| crystal | space group | case | experimental value | functional | remark | result |
|---|---|---|---|---|---|---|
| SbSeBr | P3m1 | - | - | LDA | - | highest zone-centre vibration of the computed cell 217.9 cm⁻¹ |
| beta-gold monoselenide | - | +1.5% uniaxial strain along [001], other dimensions held | - | HSE06+D3(BJ) | - | lowest optical phonon at the zone centre (negative if imaginary) 55.34 cm⁻¹ |
| La2GaSi3 | C2 | - | - | GGA-PBEsol | - | volume 21.3 Å³ per atom |
| Ge5SSeTe3 | Cm | - | - | PET-OMAD-S (machine-learned potential) | - | volume 24.1 Å³ per atom |
| TiRuIrGa | F-43m | - | - | r²SCAN | - | longitudinal speed of sound in a polycrystal 5.925 km/s; transverse speed of sound in a polycrystal 3.313 km/s; elastic Debye temperature 455.0 K |
| GaAlPBi | Pmm2 | - | - | LDA | - | shear modulus (Hill average) 31.70 GPa; Young's modulus (Hill average) 81.44 GPa; Poisson's ratio (Hill average) 0.285; longitudinal speed of sound in a polycrystal 4.333 km/s; transverse speed of sound in a polycrystal 2.377 km/s; elastic Debye temperature 270.1 K |
| PbVO2 | R-3m, no. 166 | +3% uniaxial strain along [1-100], other dimensions held | - | MS-B86bl | - | net magnetic moment 0.45 μB per atom |
| epsilon-tantalum(III) nitride | P-62m, no. 189 | - | - | r2SCAN+D3(BJ)+SOC | - | density of states within about 0.2 eV of the Fermi level 0.086 states/eV per atom |
| TiZrBSe | R3m, no. 160 | - | - | PET-OMat-S (machine-learned potential) | without LO-TO splitting | highest zone-center phonon frequency 537 cm⁻¹ |
| CoRuTa | P63/mmc, no. 194 | at 6 GPa | - | r²SCAN | without LO-TO splitting | highest zone-center phonon frequency 282 cm⁻¹ |
| Zn2Pb2STe2Se | Pm, no. 6 | - | - | BEEF-vdW | - | calculated band gap 0.68 eV |
| Cd3MgTe2S2 | Fmm2, no. 42 | - | - | PET-MAD-S 1.6 (machine-learned potential) | - | transverse speed of sound in a polycrystal 1.773 km/s; elastic Debye temperature 192.3 K |
| ZnBa3O | Pm-3m, no. 221 | on the lattice of Ca3ZnO | - | r²SCAN | - | density of states within about 0.2 eV of the Fermi level 0.943 states/eV per atom |
| CuCsC2 | P42/mmc, no. 131 | - | a = 4.941 Å (X-ray powder diffraction) | r²SCAN | - | lattice constant a 4.906 Å; lattice constant c 9.301 Å; density 3.270 g/cm³; mean distance to the nearest neighbour 1.940 Å |
| Ge2Sn2S3Te | Amm2, no. 38 | - | - | rVV10 | - | lowest optical phonon at the zone centre (negative if imaginary) -144.0 cm⁻¹ |
| Na2BaSrBi2 | P-4m2 | - | - | HSE | without LO-TO splitting | highest zone-center phonon frequency 155 cm⁻¹ |